{"formula": "HgMnRbCsF₆", "sg": "F4̄3m", "xc": "r2SCAN", "magnetic moment per atom [μB/atom]": 0.30}
{"formula": "NaLiTi2O4", "sg": "C2/m", "case": "(010) surface, 5.8 Å film", "xc": "LDA", "workfunction [eV]": 2.60}
{"formula": "WSSe", "sg": "Cm", "case": "freestanding sheet, 2-layer slab", "lab value": "WSSe (alloy, P63/mmc): optical gap = 1.77 eV (1 layer, micro-photoluminescence peak)", "xc": "HSE06@PBE", "computed direct band gap [eV]": 2.196}
{"formula": "CuPt-ordered GaP₀.₅As₀.₅", "case": "(112̄0) surface plane, film 5.9 angstroms in thickness", "xc": "PBE", "remark": "doubtful: it includes the strain energy of another functional's geometry", "surface energy σ [J m⁻²]": 0.66}
{"formula": "vacancy-ordered double perovskite cesium hexachlorotellurate", "case": "(1 1 1) surface plane, film 12.5 angstroms in thickness", "xc": "r2SCAN", "electron affinity χ [eV]": 3.26}
{"formula": "LuF3", "sg": "P-3m1", "case": "(10-10) surface, 6.6 Å film", "xc": "PBEsol", "average nearest-neighbor distance [angstrom]": 2.132, "film thickness measured between the outermost atomic centers [angstrom]": 5.317, "minimum distance between any two atoms [angstrom]": 2.116}
{"formula": "ordered W₀.₅Mo₀.₅STe", "case": "vanadium-for-Mo substitution in a sheet, 25% V-doped, at an in-plane biaxial strain of +2.4%", "xc": "PBEsol", "workfunction [eV]": 5.13}
{"formula": "zinc-blende silver(I) bromide", "lab value": "AgBr (Fm-3m): volume = 24.07 Å³/atom (diffraction)", "xc": "AM05", "volume per atom [Å^3/atom]": 30.3}
{"formula": "ordered Cd₀.₅Zn₀.₅Al₁.₅Ga₀.₅O₄", "sg": "P1̄", "xc": "MACE-MPA-0 (machine-learned potential)", "incompressibility [GPa]": 183}
{"formula": "B₄N₃P", "sg": "R3̄m", "case": "freestanding sheet, 2-layer slab", "xc": "PBE+D3", "valence band maximum below the vacuum level [eV]": 5.97}
{"formula": "ordered In₀.₅Ga₀.₅P₀.₅As₀.₅", "sg": "P3m1", "case": "point defect Si_As (next to 1 Ga and 3 In), substituted fraction x = 1/8", "xc": "PBEsol", "unit-cell parameter a [angstrom]": 4.044, "cell parameter along the c axis [angstrom]": 13.50, "mean dopant-site bond length (CN = 4) [angstrom]": 2.492, "atomic volume change ΔΩ/Ω0 [%]": -0.571}
{"formula": "ordered Ge₀.₅Si₂Sn₀.₅C₂", "sg": "Cm", "case": "point defect Cᵢ (q = 0), cell size N_atoms = 30", "xc": "PBE", "DOS within ~0.4 eV of EF [states/eV per atom]": 0.063}
{"formula": "Li4Cl3Br", "sg": "R-3m", "case": "neutral Cl-on-Br antisite, 32-atom cell, from the pure elements", "xc": "r2SCAN", "remark": "doubtful: it includes the strain energy of another functional's geometry", "defect formation enthalpy ΔHf [eV]": -0.45}
{"formula": "RuPdSi4", "sg": "R-3m", "case": "Ge substituting for Si (10-fold site), 1 in 16", "xc": "PBEsol", "DOS within ~0.4 eV of EF [states/eV per atom]": 0.367}
{"formula": "ordered Al₀.₅In₀.₅N", "sg": "P4/mmm", "xc": "PET-OMat-S (machine-learned potential)", "volume per atom [Å^3/atom]": 11.0}
{"formula": "zinc(II) oxide (ZnO)", "sg": "P4₂/mnm", "case": "point defect Oᵢ (q = 0), cell size N_atoms = 32", "lab value": "undoped ZnO (P63mc): band gap = 3.37 eV (300 K)", "xc": "HSE06@PBE", "computed max. energy gap near EF [eV]": 2.848, "computed HOMO-LUMO energy gap ΔEHL [eV]": 2.848}